Calculated properties

strontium titanium oxide SrTiO$_{3}$ in P4mm, at 15 GPa; PBEsol; (V − V$_{0}$)/V$_{0}$: -6.845 %
ordered Sn$_{0.1}$Si$_{0.4}$Ge$_{0.5}$ in I$\bar{4}$; AM05; calculated E$_{gap}$: 0.63 eV
Ti$_{3}$CrCN$_{3}$ in Cm, -2% uniaxial strain along [001]; PBEsol; density of states N(E) averaged over approximately E$_{F}$ ± 0.2 eV: 0.269 states/eV per atom; DOS spin polarization near E$_{F}$: -49.45 %; max. atomic spin moment m$_{s}$: 1.511 μ_B; E(ε) − E(0): 5.473 meV/atom; uniaxial stress σ (positive in tension): -9.668 GPa
Ge$_{5}$Si in P3m1, -1% biaxial strain in the (0001) plane; Tersoff (force field); E(ε) − E(0): 2.699 meV/atom; mean in-plane stress (negative in compression): -1.973 GPa
CdI2-type MgI$_{2}$, -2% biaxial strain in the (0001) plane; PBE+D3(BJ); hole eff. mass (directional harmonic avg.): 0.668 m₀; E(ε) − E(0): 5.363 meV/atom; mean in-plane stress (negative in compression): -1.308 GPa
GeSb2Te4 in I-4m2; PBEsol; cell volume per atom: 30.5 Å³ per atom
ordered Hf$_{0.75}$Ti$_{0.25}$O$_{2}$ in I$\bar{4}$2m; PBEsol; cell volume per atom: 10.7 Å³ per atom
BaSrTi2O6 in R3m; PBEsol; unit-cell parameter a: 5.584 Å; lattice parameter c: 13.71 Å; crystallographic density D$_{x}$: 5.605 g/cc; average distance from each atom to its closest neighbor: 2.063 Å; shortest center-to-vertex distance in the Ti coordination polyhedron: 1.897 Å; first-shell Ti bond distance (max.): 2.061 Å
barium lead tin oxide Ba$_{2}$PbSnO$_{6}$ in P4/mmm, +1% biaxial strain in the (001) plane; PBEsol; E(ε) − E(0): 2.406 meV/atom; mean in-plane stress (negative in compression): 2.741 GPa
molybdenum platinum silicide MoPtSi in I4mm; LAK (remark: doubtful: it includes the strain energy of another functional's geometry); formation energy from the elements: -0.13 eV per atom
ordered MoSe$_{0.5}$Te$_{1.5}$, freestanding sheet, -1% uniaxial strain along a shortest lattice vector; HSE06; calculated E$_{gap}$: 1.68 eV
Sn$_{2}$Si$_{4}$CGe$_{5}$ in P1, +1.5% shear strain between [001] and [010]; r²SCAN; average distance from each atom to its closest neighbor: 2.271 Å; shortest center-to-vertex distance in the Sn coordination polyhedron: 2.360 Å; first-shell Sn bond distance (max.): 2.570 Å
CuO, sheet; PBEsol; work function Φ: 4.99 eV
strontium lead zirconium oxide SrPbZr$_{2}$O$_{6}$ in I$\bar{4}$2m, +3% biaxial strain in the (001) plane; HSE03; calculated lowest direct band-gap energy E$_{dir}$: 4.278 eV
cobalt gallium germanide Co$_{4}$GaGe$_{3}$ in R3, -1% biaxial strain in the (11-20) plane; LDA; density of states N(E) averaged over approximately E$_{F}$ ± 0.2 eV: 0.891 states/eV per atom; DOS spin polarization near E$_{F}$: -16.49 %; max. atomic spin moment m$_{s}$: 0.123 μ_B
orthorhombic RuB$_{2}$, +0.8% biaxial strain in the (001) plane; PBEsol; cell volume per atom: 9.0 Å³ per atom; vs experimental value: unstrained RuB2 (Pmmn): volume 8.97 Å³/atom (diffraction)
CuAu-ordered In$_{0.5}$Ga$_{0.5}$Sb; PBEsol; crystallographic density D$_{x}$: 5.638 g/cc; average distance from each atom to its closest neighbor: 2.706 Å; unit-cell parameter a: 4.462 Å; lattice parameter c: 6.333 Å; mean bond length between the Sb site and its 4 nearest neighbours: 2.737 Å
lead mercury selenide Pb$_{4}$HgSe$_{5}$ in I4/mmm; LDA (remark: doubtful); density of states N(E) averaged over approximately E$_{F}$ ± 0.2 eV: 0.048 states/eV per atom
MgGa$_{2}$SiO$_{6}$ in P$\bar{6}$m2; GW (G0W0@PBE); calculated E$_{gap}$: 1.86 eV
2H-MoTe2 in P63/mmc, +1.5% biaxial strain in the (0001) plane, other dimensions held; rev-vdW-DF2; hole eff. mass (directional harmonic avg.): 1.345 m₀; E(ε) − E(0): 5.246 meV/atom; mean in-plane stress (negative in compression): 2.228 GPa
barium titanium tin oxide Ba$_{2}$TiSnO$_{6}$ in P4/mmm, +2% biaxial strain in the (100) plane; PBEsol; E(ε) − E(0): 10.77 meV/atom; mean in-plane stress (negative in compression): 6.258 GPa
ScPd in Pm-3m; r²SCAN; compression modulus: 123 GPa
inverse spinel Co$_{2}$SnO$_{4}$ in Imma; PBE+U; formation energy from the elements: -1.66 eV per atom
In$_{3}$PAs$_{2}$ in Imm2; GFN1-xTB (tight binding); Debye temperature (elastic): 199.3 K